Calculated properties

rVV10 predicts that willemite (Zn₂SiO₄) has an a-axis length of 14.121 angstrom and a lattice constant c of 9.427 angstrom. In the lab, Zn2SiO4 (R-3) shows a = 13.94, c = 9.3 Å (willemite, 298 K).
PBE0 predicts that Hg7InS6Cl5 in P-1 has an a-axis length of 7.573 angstrom, a b lattice parameter of 10.926 angstrom, a lattice constant c of 14.082 angstrom, an angle between the b and c axes of 110.43 deg, a lattice parameter β of 106.80 deg and a unit-cell parameter γ of 91.68 deg.
optB88-vdW gives pyrite-type NiSe2 in Pa-3 an a-axis length of 5.960 angstrom. When it is measured, a = 5.96 Å (pyrite).
vdW-DF2 predicts that FeB-type YNi in Pnma, No. 62 has an a-axis length of 7.147 angstrom, a b lattice parameter of 4.322 angstrom and a lattice constant c of 5.524 angstrom. Experiment gives it a = 7.12 Å (single crystal, single-crystal rotation and Weissenberg X-ray photographs, on the paper's own axes).
r²SCAN0 predicts that Nowotny–Juza LiZnN has an a-axis length of 4.838 angstrom. In the lab, it shows a = 4.89 Å (C1 type, ordered).
r²SCAN+rVV10 gives cuprostibite (Cu₂Sb) an a-axis length of 3.975 angstrom and a lattice constant c of 6.038 angstrom. Measurements on it find a = 3.99, c = 6.09 Å (Cu2Sb type).
vdW-DF-cx predicts that Cr2 Hg1 Se4 in Fd-3m, No. 227 has an a-axis length of 10.753 angstrom. As measured, it has a = 10.753 Å (spinel, 298 K).
optB86b-vdW predicts that CsCuZrS3 in Cmcm has an a-axis length of 3.763 angstrom, a b lattice parameter of 15.276 angstrom and a lattice constant c of 9.796 angstrom. In experiments on CsCuZrS3 (Cmcm), a = 3.781 Å (single crystal, 293 K, single-crystal X-ray diffraction, on the paper's own axes).
hybrid DFT (HSE06) predicts that kyawthuite (BiSbO₄) has an a-axis length of 12.047 angstrom, a b lattice parameter of 4.900 angstrom, a lattice constant c of 5.541 angstrom and a lattice parameter β of 103.67 deg. When it is measured, b = 4.878 Å (single crystal, single-crystal XRD, on the paper's own axes).
revTPSS predicts that Bi1 P1 S4 in Ibca, No. 73 has an a-axis length of 11.090 angstrom, a b lattice parameter of 10.752 angstrom and a lattice constant c of 19.493 angstrom. In the lab, Bi1 P1 S4 (Ibca) shows a = 10.601, b = 11.112, c = 19.661 Å (diffraction, on the paper's own axes).
r²SCAN-L gives B1 Co1 in Pnma, No. 62 an a-axis length of 5.176 angstrom, a b lattice parameter of 3.051 angstrom and a lattice constant c of 3.898 angstrom. Measurements on B1 Co1 (Pnma) find a = 5.247, b = 3.045, c = 3.954 Å (Guinier powder XRD, on the paper's own axes).
r²SCAN+D4 gives siderite (FeCO₃) an a-axis length of 4.669 angstrom and a lattice constant c of 15.184 angstrom. In experiments on it, a = 4.693, c = 15.386 Å (siderite).
rVV10 predicts that hexagonal InGaO3 in P63/mmc has an a-axis length of 3.381 angstrom and a lattice constant c of 12.255 angstrom. In the lab, it shows a = 3.31, c = 12.039 Å (database record of J. Inorg. Nucl. Chem. 30).
rev-vdW-DF2 predicts that O4 Se1 Sr1 in P2₁/c, No. 14 has an a-axis length of 6.891 angstrom, a b lattice parameter of 7.375 angstrom, a lattice constant c of 8.688 angstrom and a lattice parameter β of 127.08 deg. When it is measured, b = 7.34 Å (single crystal, single-crystal X-ray diffraction, on the paper's own axes).
DFT (LDA) predicts that Rb2AgVS4 in Fddd has an a-axis length of 5.616 angstrom, a b lattice parameter of 12.959 angstrom and a lattice constant c of 22.298 angstrom. When it is measured, a = 5.82, b = 13.359, c = 23.184 Å (diffraction, on the paper's own axes).
hybrid DFT (HSE06) predicts that Cl3 In1 in C2/m, No. 12 has an a-axis length of 6.520 angstrom, a b lattice parameter of 11.290 angstrom, a lattice constant c of 7.095 angstrom and a lattice parameter β of 106.27 deg. Measurements on it find a = 6.415, b = 11.09, c = 6.292 Å (229.99 K, X-ray diffraction, on the paper's own axes).